Calculated properties

Within DFT (r2SCAN), hexagonal MoRu [P-6m2] is found to have a mean density of states in a window of roughly ±0.2 eV centred on EF of 0.846 states/eV per atom and a mean Fermi speed of 5.232 10⁵ m/s.
orthorhombic Ba₂SrHfTi₂O₉ [Cmmm] ((001) biaxial strain, ε = +1%) was studied in DFT (r2SCAN), where its energy difference ΔE with respect to the unstrained lattice equals 2.743 meV atom⁻¹ and its average in-plane stress (σxx + σyy)/2 (tensile > 0) equals 3.524 GPa.
orthorhombic GaAlO₃ [Pmn2₁] (under biaxial strain of +1% in the (001) plane, other dimensions fixed) was studied in HSE06@PBE, where its calculated smallest valence-to-conduction band gap at the same k-point equals 4.309 eV. Measurements on GaAlO3 (alloy, R-3c) find a band gap of 6.45 eV (film, XPS energy-loss onset).
monoclinic HfSiN₂O [P2₁] was studied in DFT-PBE, where its volume equals 15.8 Å³ per atom.
trigonal ordered ZnS₀.₇₅Te₀.₂₅ [P3m1] was studied in Stillinger-Weber (force field), where its elastic stiffness coefficient c44 equals 25.76 GPa, its Poisson's ratio (Voigt–Reuss–Hill average) equals 0.349, its polycrystalline P-wave velocity equals 5.840 km s⁻¹, its isotropic aggregate VS equals 2.809 km s⁻¹ and its Debye temperature from elastic constants equals 334.6 K.
Within DFT-PBE, cubic MoAg₆ [Fm-3m] (-0.5% uniaxial deformation along [111]) is found to have a calculated energy gap of 0.00 eV.
Within DFT-PBE, defect chalcopyrite cadmium gallium telluride is found to have a min. optical phonon freq. at Γ (imag. as negative) of 49.61 cm^-1.
rhombohedral ZnSiSb₂ [R3m] was studied in DFT-PBE, where its heat of formation equals 0.09 eV/atom.
Within DFT-PBEsol, tetragonal sodium monophosphide [P4/mmm] (remark: doubtful) is found to have a mean Fermi speed of 11.54 10⁵ m/s.
Within DFT-PBE, a two-dimensional (2D) nanosheet of germanium selenide (+2.25% uniaxial strain along the shortest lattice vector) (remark: without LO-TO splitting) is found to have a top zone-centre optical mode of 234 cm^-1.
monoclinic Ga₂AlSbAs₂ [Cm] ((001) biaxial strain, ε = -2%) was studied in DFT-PBEsol, where its volume equals 24.2 Å³ per atom.
cubic titanium dibromide [Fm-3m] was studied in DFT (r2SCAN), where its compression modulus equals 48 GPa.
rhombohedral strontium orthovanadate [R-3m] (+2.4% uniaxial deformation along [0001]) was studied in DFT (r2SCAN), where its volume equals 14.2 Å³ per atom. As measured, unstrained Sr3V2O8 (R-3m) has a volume of 14.10 Å³/atom (diffraction).
Within DFT-PBEsol, trigonal GST-147 (remark: doubtful: the gap is so narrow that the bands may be crossed or inverted) is found to have a calculated energy gap of 0.12 eV. In experiments on GeSb4Te7 (amorphous), the optical gap is 0.5 eV (film, optical transmission).
trigonal ordered Ge₀.₂₅Si₀.₇₅ [P3m1] ((0001) biaxial strain, ε = +1.5%) was studied in DFT-PBE (remark: doubtful), where its CBM effective mass equals 0.12 m₀.
tetragonal SrNiSnH [P4/nmm] ((100) biaxial strain, ε = -2.4%) was studied in PET-OMat-S (machine-learned potential), where its volume equals 19.3 Å³ per atom.
Within PET-OMat-S (machine-learned potential), trigonal SbBP₂ [P3m1] is found to have an elastic stiffness coefficient c11 of 139.6 GPa, an elastic stiffness coefficient c12 of 21.58 GPa, an elastic stiffness coefficient c13 of -6.02 GPa, an elastic stiffness coefficient c33 of 60.23 GPa and an elastic stiffness coefficient c44 of -4.41 GPa.
Ca2InTaO6 [P4/mmm] was studied in DFT-PBE (remark: without LO-TO splitting), where its top zone-centre optical mode equals 795 cm^-1.
Within r2SCAN0, α-quartz germanium dioxide [P3₂21] is found to have a calculated smallest valence-to-conduction band gap at the same k-point of 6.553 eV. Experimentally, it has a band gap of 6.6 eV (hexagonal, quartz type).
orthorhombic ordered Sn₀.₇₅Ge₀.₂₅O₂ [Cmmm] was studied in SevenNet-l3i5 (machine-learned potential), where its energy relative to the Immm ordering equals -4.469 meV atom⁻¹.
Within PET-OMat-S (machine-learned potential), cubic MoRu₂Al [Fm-3m] (in the MoCo₂Al lattice) is found to have a Hill shear modulus of 121.8 GPa, a Hill-averaged Young's modulus of 332.0 GPa, an elastic stiffness coefficient c11 of 517.2 GPa, an elastic stiffness coefficient c12 of 346.8 GPa, an elastic stiffness coefficient c44 of 154.8 GPa and a Poisson's ratio (Voigt–Reuss–Hill average) of 0.363.
rhombohedral Li₇NbO₆ [R3] (under biaxial strain of +3% in the (10-10) plane, other dimensions fixed) was studied in DFT-PBEsol (remark: doubtful), where its CBM effective mass equals 2.48 m₀.
monoclinic ordered VSe₀.₅S₀.₅ [C2/m] was studied in DFT-PBEsol, where its mean density of states in a window of roughly ±0.2 eV centred on EF equals 0.992 states/eV per atom.
cubic GdScFe₄ [F-43m] was studied in SevenNet-0 (machine-learned potential) (remark: without LO-TO splitting), where its top zone-centre optical mode equals 266 cm^-1.
Within BLYP, 8H-silicon carbide [P6₃mc] ((0001) biaxial strain, ε = +2%) is found to have an energy difference ΔE with respect to the unstrained lattice of 13.54 meV atom⁻¹ and an average in-plane stress (σxx + σyy)/2 (tensile > 0) of 9.918 GPa.
Within DFT-PBE, hexagonal Ho₂NiAs₂ [P6₃/mmc] is found to have a lattice parameter along the a axis of 4.087 Å and a c-axis length of 14.16 Å.
ZnSiN2 [R-3m] was studied in DFT-PBEsol, where its directionally averaged hole effective mass (harmonic mean) equals 0.667 m₀, its Hill shear modulus equals 126.8 GPa, its Hill-averaged Young's modulus equals 325.5 GPa, its elastic stiffness coefficient c11 equals 544.1 GPa and its elastic stiffness coefficient c12 equals 132.0 GPa.
Within DFT (r2SCAN), a two-dimensional (2D) nanosheet of Hf₂SnS₃Se₃ (in-plane εxx = εyy = -1.5%) is found to have a CBM effective mass of 0.37 m₀.
monoclinic ZrPtP₂Cl₂ [Pm] ([100] axis strained by +1%, remaining dimensions unchanged) was studied in PBE+D3(BJ), where its mean nearest-neighbour (NN) spacing equals 2.395 Å, its minimum first-shell distance around P equals 2.294 Å and its first-shell P bond distance (max.) equals 2.743 Å.
hexagonal ordered ZnSe₀.₅S₀.₅ [P6₃mc] (ordering with P3m1 symmetry, 50% of pairs unlike) was studied in HSE06@PBE, where its calculated energy gap equals 2.63 eV.
tetragonal sodium antimonite [P4mm] ((110) biaxial strain, ε = -2%) was studied in DFT-PBEsol (remark: without LO-TO splitting), where its top zone-centre optical mode equals 464 cm^-1.
Within HSE06@PBE, rhombohedral yttrium orthoaluminate [R-3c] is found to have a calculated smallest valence-to-conduction band gap at the same k-point of 7.077 eV.